tetragonal Be2Cd3SSe4 [I-4m2, No. 119], +1.5% isotropic strain within the (001) plane by GW (G0W0@PBEsol) => theoretical direct gap Eg,dir 1.869 eV
HfTiVTe6 [P3m1], -1.6% biaxial strain in the (0001) plane by HSE06+D3(BJ) => magnetic moment 0.1 Bohr magnetons per atom
Zr2Pd2InAs [I-42d] by DFT (PBEsol) => bulk modulus 133 GPa
Fe6Cu3PdMn2 [P4/mmm] by DFT (PBEsol) (remark: doubtful) => ρ_calc 9.076 g cm⁻³, mean nearest-neighbour (NN) spacing 2.477 angstrom, cell parameter a 2.521 angstrom, unit-cell edge length c 21.37 angstrom, Mn-site bond length averaged over the 12 nearest neighbours 2.464 angstrom
Rb3SbSeTe3 [R3m] by PET-OMat-S (machine-learned potential) => formation energy per atom -0.7 eV atom⁻¹
trigonal MgBi2O6 [P-31m, No. 162] by MACE-MPA-0 (machine-learned potential) => volume 14 Å^3/atom
monoclinic ordered Cd0.4Zn0.6Se0.2S0.2Te0.6 [Cm, No. 8], ordering with Cm symmetry, 56% of pairs unlike by hybrid DFT (HSE06) (remark: doubtful: it includes the strain energy of another functional's geometry) => energy difference ΔE with respect to the Cm arrangement having 67% dissimilar-atom pairs 0.346 meV per atom
tetragonal VAu5As [P4/mmm, No. 123] by PET-OMat-S (machine-learned potential) (remark: not the ground state) => bulk modulus 109 GPa
CuAl3P2Se2 [P-4m2] by MS2 (remark: doubtful: it includes the strain energy of another functional's geometry) => formation energy per atom -0.7 eV atom⁻¹
tetragonal CdSc2O4 [P-42m, No. 111] by hybrid DFT (HSE06) => theoretical direct gap Eg,dir 4.386 eV, GH 25.63 GPa, Hill-averaged Young's modulus 69.63 GPa, elastic modulus C11 105.1 GPa, elastic modulus C12 86.18 GPa, elastic modulus C13 66.91 GPa
tetragonal SrAg4 [I4/mmm, No. 139] by DFT (PBEsol) => formation energy per atom -0.1 eV atom⁻¹
orthorhombic Ti2NbVSi4 [Pmmm, No. 47], -1.5% isotropic strain within the (010) plane by hybrid DFT (HSE06) => DOS near EF (about ±0.2 eV) 0.299 states/eV per atom
monoclinic YCuS2 [C2/m, No. 12], keeping the YCuSe2 lattice by DFT (LDA) (remark: doubtful) => electron effective mass m* 1.23 m_0
Au2SnBi [Cm] by PET-MAD-S 1.6 (machine-learned potential) => transverse elastic wave velocity in the polycrystal 1.171 km s⁻¹, Debye temperature ΘD from the average sound velocity 136.3 K
cubic Li4HF3 [Pm-3m, No. 221], uniaxial strain ε = +0.75% along [111] by hybrid DFT (HSE06) => theoretical electronic band gap 8.6 eV
tetragonal Si2ZrGeO8 [I-42m, No. 121] by DFT (PBEsol) (remark: doubtful) => hole eff. mass (directional harmonic avg.) 1.580 m_0
orthorhombic BaAgNaSe2 [Cmme, No. 67], keeping the BaAgCuSe2 lattice by r2SCAN+D3(BJ) => hole eff. mass (directional harmonic avg.) 0.559 m_0
tetragonal UAsTe [P4/nmm, No. 129], +4.5% (001) biaxial strain, out-of-plane dimension fixed by DFT (PBEsol) => DOS near EF (about ±0.2 eV) 2.991 states/eV per atom, spin polarisation of the electronic states near the Fermi level 90.48 %, max. atomic spin moment ms 2.112 Bohr magnetons, ΔE vs. the undeformed cell 55.33 meV per atom, mean biaxial stress (tension positive) 7.246 GPa; vs expt.: unstrained UAsTe (I4/mmm): ordered moment 1.59 μB (for U, 4.2 K, neutron powder diffraction)
tetragonal LiNbIrAl [P4222, No. 93] by SevenNet-0 (machine-learned potential) => maximum zone-centre phonon frequency ω_max of the modelled cell 485.4 cm-1, energy per atom referenced to the F-43m atomic arrangement 171.8 meV per atom
tetragonal Ta8Cr [I4/mmm, No. 139] by HSE12s => DOS near EF (about ±0.2 eV) 1.027 states/eV per atom
tetragonal Zr4Cu3 [I4/mmm, No. 139] by PET-OMAD-S (machine-learned potential) (remark: without LO-TO splitting) => highest optical phonon frequency at Γ 219 cm-1
orthorhombic bismuth trisulfide [Pccn, No. 56] by DFT (PBEsol) => volume 27 Å^3/atom; vs expt.: Bi2S3 (Pnma): volume 25.36 Å³/atom (diffraction)
tetragonal Ti2CoCu [P4/mmm, No. 123] by MACE-MPA-0 (machine-learned potential) (remark: without LO-TO splitting) => highest optical phonon frequency at Γ 254 cm-1
hexagonal TeSe [P63mc, No. 186] by DFT (PBEsol) => ρ_calc 4.037 g cm⁻³, mean nearest-neighbour (NN) spacing 2.727 angstrom, cell parameter a 4.571 angstrom, minimum nearest-neighbour distance for Te 2.727 angstrom
rhombohedral BaZnGe2O6 [R-3, No. 148] by MACE-MPA-0 (machine-learned potential) => GH 38.54 GPa, Hill-averaged Young's modulus 102.5 GPa, elastic modulus C11 220.8 GPa, elastic modulus C12 88.14 GPa, elastic modulus C13 34.75 GPa, elastic modulus C33 168.4 GPa
hexagonal LaGa2 [P6/mmm, No. 191] by DFT (PBEsol) (remark: without LO-TO splitting) => highest optical phonon frequency at Γ 246 cm-1
TaGeNi12Ga2 [I4/mmm] by SG4 => theoretical electronic band gap 0.0 eV
orthorhombic Nb3Mo2Ru [Cmmm, No. 65], -0.75% isotropic strain within the (001) plane by DFT (r2SCAN) => cell parameter a 4.485 angstrom, b 13.49 angstrom, unit-cell edge length c 6.433 angstrom, ρ_calc 9.758 g cm⁻³, mean nearest-neighbour (NN) spacing 2.754 angstrom, minimum first-shell distance around Ru 2.754 angstrom
orthorhombic Fe4Pt3Mn [Pmmm, No. 47] by DFT (r2SCAN) => ρ_calc 12.93 g cm⁻³, mean nearest-neighbour (NN) spacing 2.666 angstrom, cell parameter a 3.805 angstrom, b 3.806 angstrom, unit-cell edge length c 7.659 angstrom, Mn-site bond length averaged over the 12 nearest neighbours 2.693 angstrom
tetragonal PbHg4S5 [I-4m2, No. 119] by DFT (PBEsol) => formation energy per atom -0.2 eV atom⁻¹
Au2MgSiS3Se [Cm] by DFT (r2SCAN) => formation energy per atom -0.6 eV atom⁻¹
trigonal Ta3Co2Mo4 [P-3m1, No. 164], keeping the Ta3W2Mo4 lattice by optPBE-vdW => magnetic moment 0.4 Bohr magnetons per atom